r2SCAN predicts that ordered In$_{0.5}$GaAl$_{0.5}$O$_{3}$ in Cm (at p = 6 GPa) has a calculated band gap of 2.93 eV. PBEsol predicts that a two-dimensional structure of Bi1 S3 Sb1 has a calculated band gap of 1.13 eV. HSE06 gives Bi$_{2}$Se$_{3}$ (bismuth selenide) in Pnma (at p = 6 GPa) a calculated band gap of 1.11 eV. Measurements on Bi2Se3 (trigonal layered, R-3m) at ambient pressure find a band gap of 0.2 eV (optical measurement). HSE06@PBE gives SiO2 in P6222 (+1% uniaxial strain along [0001]) a calculated band gap of 7.50 eV. Experimentally, unstrained SiO2 (phase not stated) has a band gap of 8.6 eV (bulk). HSE06 predicts that In2 Pb2 Se5 in P$\bar{3}$m1 has a calculated band gap of 0.57 eV. GW (G₀W₀@PBE) predicts that BN (boron nitride) in Fmm2 (+1.2% strain applied along the [100] axis) has a calculated band gap of 5.01 eV. In the lab, unstrained BN (phase not stated) shows a band gap of 6.4 eV (300 K, indirect). HSEsol predicts that cubic silver tantalate (biaxially strained by +3% in the (001) plane) has a calculated band gap of 3.14 eV. HSE06@PBE predicts that In1 N2 Y1 in P4/nmm (+1.6% strain along the [110] axis, no transverse cell relaxation) has a calculated band gap of 1.61 eV.